Simulation summary

Cu7Sn3 in C2/m, No. 12 (+3% uniaxial strain parallel to [001]) was studied in DFT (PBEsol), where its DOS near E_F (about ±0.2 eV) equals 0.309 states/eV per atom. Within PET-OMat-S (machine-learned potential), Ga7As6Sb in R3m (+3% biaxial strain in the (0001) plane) is found to have a volume of 26 Å³ per atom. Within SevenNet-0 (machine-learned potential), In5BP3Sb3 in P3m1 is found to have an E_form of 0.0 eV per atom. Within B1WC, molybdic anhydride-II ([100]–[010] shear strain: +3%) is found to have a theoretical lowest direct bandgap of 4.097 eV and a median optical excitation energy of 7.081 eV. Experimentally, MoO3 (orthorhombic alpha-MoO3, Pnma) has a smallest direct gap of 3.2 eV (nanostructure, diffuse reflectance spectroscopy).